defect chalcopyrite CdIn$_{2}$Te$_{4}$, at 300 K by r²SCAN+rVV10 → phononic part of the thermal conductivity for heat flow along the crystallographic a axis 2.6 W/(m·K), lattice thermal conductivity κ$_{l}$ in the b direction 2.6 W/(m·K), lattice thermal conductivity along [001] 2.8 W/(m·K); vs measured: thermal conductivity 1.2 W/(m K) (300 K)
rhombohedral CaBi$_{2}$PdO$_{6}$ in R3, #146, at 300 K by r2SCAN → lattice thermal conductivity 1.9 W/(m·K), lattice thermal conductivity κ$_{pure}$ of isotopically pure material 1.9 W/(m·K), lattice thermal conductivity κ$_{L}$ for 100 nm grains 1.6 W/(m·K), thermal diffusivity α (lattice only) 0.77 mm²/s, C$_{V}$ 2.42 MJ/(m³ K), specific-heat-weighted anharmonic phonon linewidth in percent of frequency 5.4
CsTlY2S4 in P-6m2, at 600 K by r²SCAN+rVV10 → lattice thermal conductivity 1.3 W/(m·K), lattice thermal conductivity κ$_{pure}$ of isotopically pure material 1.3 W/(m·K), lattice thermal conductivity κ$_{L}$ for 100 nm grains 1.1 W/(m·K), thermal diffusivity α (lattice only) 0.86 mm²/s, C$_{V}$ 1.50 MJ/(m³ K), specific-heat-weighted anharmonic phonon linewidth in percent of frequency 4.6
Hf3N4 in Fd-3m, at 600 K by r2SCAN → lattice thermal conductivity 5.9 W/(m·K), lattice thermal conductivity κ$_{pure}$ of isotopically pure material 5.9 W/(m·K), lattice thermal conductivity κ$_{L}$ for 100 nm grains 3.9 W/(m·K), thermal diffusivity α (lattice only) 2.0 mm²/s, C$_{V}$ 2.90 MJ/(m³ K), specific-heat-weighted anharmonic phonon linewidth in percent of frequency 4.3